First-principles data

At the DFT-LDA level, MnHg2Te3 [Cm] (+4.5% shear strain between [010] and [001]) shows an average nearest-neighbor distance of 2.691 Å, a shortest Mn nearest-neighbour distance of 2.611 Å and a longest Mn–neighbour distance in the first coordination sphere of 2.669 Å. At the r2SCAN meta-GGA level, In₂BN₃ [#156] shows a conduction-band effective mass of 0.10 m_e. According to PBE+D3(BJ), MoCrO₅S [#6] (under biaxial strain of -1.5% in the (001) plane) has a theoretical minimum direct band gap of 1.219 eV. According to DFT (PBEsol), a nanosheet of WSTe has an average nearest-neighbor distance of 2.514 Å, a z_max − z_min of the atomic positions of 3.386 Å, a lattice constant a of 3.319 Å and an average distance from the W site to its 6 nearest neighbors of 2.562 Å. According to DFT (PBE), tungsten vanadium oxide (WVO₄) [#14] (under biaxial strain of -0.8% in the (010) plane) has a magnetic moment per atom of 0.36 μB/atom. At the PET-OMAD-S (machine-learned potential) level, Ca2In [Pnma] (+2% biaxial strain in the (001) plane) shows an elastic strain energy of 4.361 meV/atom and an average in-plane stress (σxx + σyy)/2 (tensile > 0) of 1.097 GPa. At the PET-OMAD-S (machine-learned potential) level, MgCr₆Al₂GaAs₃ [#187] (under biaxial strain of +1% in the (0001) plane) shows an elastic strain energy of 3.027 meV/atom and an average in-plane stress (σxx + σyy)/2 (tensile > 0) of 3.464 GPa. At the r2SCAN meta-GGA level, sodium magnesium aluminum oxide (NaMgAlO₃) [#15] shows an average volume per atom of 11.3 Å3/atom. According to DFT (PBE), rock-salt lutetium monosulfide has a density of 8.774 g cm⁻³, an average nearest-neighbor distance of 2.696 Å, a lattice constant a of 5.391 Å and an average distance from the Lu site to its 6 nearest neighbors of 2.696 Å. When it is measured, a = 5.323 Å (diffraction). At the DFT (PBEsol) level, Au [Fm-3m] shows an average volume per atom of 17.0 Å3/atom. Measurements on it find a volume of 16.96 Å³/atom (diffraction). According to DFT (PBE), indium gallium aluminum nitride (In₄Ga₃AlN₈) [#6] (under biaxial strain of -1% in the (001) plane) has a hole effective mass (harmonic mean over directions) of 0.225 m_e, an elastic strain energy of 2.193 meV/atom and an average in-plane stress (σxx + σyy)/2 (tensile > 0) of -2.477 GPa. At the DFT (PBE) level, delafossite silver nickel oxide [#166] (-1.6% axial strain in the [11-20] direction) shows an average transverse strain of 0.670 %. At the DFT-LDA level, niobium vanadium carbide (Nb₃VC₂) [#156] (shear strain of +3% between the [1-100] and [11-20] directions) shows an elastic strain energy of 5.305 meV/atom and a shear stress σs of 4.450 GPa. According to r2SCAN meta-GGA, titanium molybdenum nitride (TiMoN₂) [#187] has a density of 6.260 g cm⁻³, an average nearest-neighbor distance of 2.027 Å, a lattice constant a of 3.511 Å, a c-axis lattice parameter of 4.269 Å and an average distance from the Ti site to its 5 nearest neighbors of 2.070 Å. At the PET-OMat-S (machine-learned potential) level, SnGe₂Te₃ [#164] (under biaxial strain of -2% in the (0001) plane) shows an elastic strain energy of 4.318 meV/atom and an average in-plane stress (σxx + σyy)/2 (tensile > 0) of -1.189 GPa. At the optB88-vdW level, Pb2CGe [P-4m2] shows a softest optical mode frequency at q = 0 (negative if unstable) of 20.11 1/cm. At the DFT (PBE) level, intermetallic TiWMoAl [#216] shows a formation enthalpy of -0.13 eV atom⁻¹. According to PET-OMat-S (machine-learned potential), potassium platinum carbide (K₂PtC₂) [#164] has an average volume per atom of 24.6 Å3/atom. At the DFT (PBE) level, Ag5CuSn2 [Pm] (remark: doubtful: it includes the strain energy of another functional's geometry) shows a formation enthalpy of 0.03 eV atom⁻¹. According to DFT (PBEsol), ruthenium nickel germanide (RuNiGe₂) [#4] (under biaxial strain of -0.8% in the (010) plane) has a longest Ru–neighbour distance in the first coordination sphere of 2.999 Å and a strain along the (010) plane normal of 0.930 %. At the EAM (force field) level, PdPt2Ni [Pmmm] (-1.2% uniaxial strain along [010]) shows an elastic strain energy of 0.606 meV/atom and a stress along the uniaxial loading direction (positive for tension) of -1.132 GPa. According to SevenNet-0+D3(BJ) (machine-learned potential), HfZr₂GeO₈ [#25] has an average volume per atom of 11.0 Å3/atom. At the PBE+D3(BJ) level, HfSeTe [#10] (-1.2% axial strain in the [100] direction) shows a lattice constant a of 6.359 Å, a lattice constant b of 3.792 Å, a c-axis lattice parameter of 6.562 Å, a density of 8.086 g cm⁻³, an average nearest-neighbor distance of 2.734 Å and a shortest Te nearest-neighbour distance of 2.861 Å. According to r2SCAN meta-GGA, Na3As-type trisodium antimonide has a conduction-band effective mass of 0.12 m_e.